Simulation summary

According to GGA-PBEsol, BiNb₂Ge₂Sb in P4mm, No. 99 has a computed band gap of 0.00 eV.

According to EAM (force field), the (0001) surface of hcp Cu in P6₃/mmc, No. 194 (8.2-Å-thick slab) has a surface energy of 1.51 J/m2. In experiments on Cu (Fm-3m), the mean surface energy is 1.67 J/m² (solid-vapour, used for boundary data at 1065 C).

According to GGA-PBE, the (010) surface of MoGeSi in Cmmm, No. 65 (8.1-Å-thick slab) has a surface energy of 1.60 J/m2.

At the GGA-PBEsol level, the (100) surface of AlBP₂ in C2/m, No. 12 (5.9-Å-thick slab) shows a surface energy of 0.72 J/m2.

At the SevenNet-l3i5+D3(BJ) (machine-learned potential) level, the point defect Ag_Mg in KMgAs in Pmmn, No. 59 (-3% biaxial strain in the (100) plane (indexed on the ordered cell), 1 in 8) shows a substitution energy of 1.29 eV.

According to LDA, the (010) surface of CdBiS₂Br in C2/m, No. 12 (8.0-Å-thick slab) has an ionization potential of 6.27 eV.

At the GGA-PBEsol level, cubic KTaO₃ shows a computed widest gap near the Fermi level of 2.167 eV and a computed gap between filled and empty levels of 2.167 eV. Experiment gives it a band gap of 3.6 eV (n-type).

According to LDA, the (010) surface of CrNb₂CN₂ in Imm2, No. 44 (6.5-Å-thick slab) has a density of states within about 0.2 eV of the Fermi level of 0.524 states/eV per atom, a spin polarisation near the Fermi level of 20.10 % and a largest spin moment on one atom of 2.658 μB.

According to PBE+D3(BJ), a (110)-oriented slab of GaBi (~11 Å thick, outermost Bi replaced by As) has a work function of 4.32 eV.

At the HSE06@PBE level, the (010) surface of GeSiO₄ in P2₁2₁2, No. 18 (7.0-Å-thick slab) shows a computed band gap of 4.55 eV.

At the GGA-PBEsol level, the (010) surface of TiCoNi2Al2 in Amm2 (8.3 Å film) shows a work function of 4.66 eV.

At the GGA-PBE level, the (001) surface of ZnSn₂O₅ in Cmcm, No. 63 (10.4-Å-thick slab) shows a mean distance to the nearest neighbour of 2.005 Å, a distance between the film's outermost nuclei of 8.772 Å and a shortest distance between two atoms of 1.903 Å.

According to r²SCAN, a neutral Al vacancy in MoAlB MAB phase in Cmcm (30-atom cell, from the pure elements) has a formation energy of 1.52 eV.

At the HSE level, a neutral N interstitial in Ga2InN3 in P3m1 (24-atom cell) shows a computed widest gap near the Fermi level of 0.250 eV, a computed gap between filled and empty levels of 0.250 eV, a net spin moment of the cell of 1.003 μB and a largest spin moment on one atom of 0.431 μB.

At the GGA-PBEsol level, the (100) surface of FeAs2 in Pnnm (13.1 Å film) (remark: doubtful) shows a mean distance to the nearest neighbour of 2.300 Å, a distance between the film's outermost nuclei of 12.44 Å and a shortest distance between two atoms of 2.245 Å.

According to SevenNet-0 (machine-learned potential), PdSi in P4/nmm, No. 129 has a volume of 14.4 Å³/atom. In the lab, PdSi (Pnma) shows a volume of 14.65 Å³/atom (diffraction).

According to r²SCAN, Rh₂AgCu in P1, No. 1 has a computed band gap of 0.00 eV.

According to LDA, the (112̄0) surface of CuZn in R3̄m, No. 166 (3.9-Å-thick slab) has a mean distance to the nearest neighbour of 2.465 Å, a distance between the film's outermost nuclei of 2.593 Å and a shortest distance between two atoms of 2.349 Å.

At the r²SCAN level, Mo₂AsP in Pmn2₁, No. 31 shows a density of states within about 0.2 eV of the Fermi level of 0.476 states/eV per atom.

At the GGA-PBE level, the neutral point defect Vac_Si (site 2 of 2) in Ge₃Si₂C₃ in P3m1, No. 156 (supercell of 32 atoms) shows a density of states within about 0.4 eV of the Fermi level of 0.141 states/eV per atom.

At the GGA-PBEsol level, the (11-20) surface of LiAlS2 in P3m1 (5.6 Å film) shows a surface energy of 0.36 J/m2.

According to MACE-MPA-0 (machine-learned potential), CoNiB in Ima2, No. 46 has a formation energy of -0.26 eV/atom.

At the r²SCAN level, the (010) surface of TaNbAl₆ in C2/m, No. 12 (9.6-Å-thick slab) shows a work function of 4.39 eV.

At the r²SCAN+rVV10 level, GeSi2C2Sn in I-4m2 (remark: doubtful: it includes the strain energy of another functional's geometry) shows a formation energy of 0.42 eV/atom.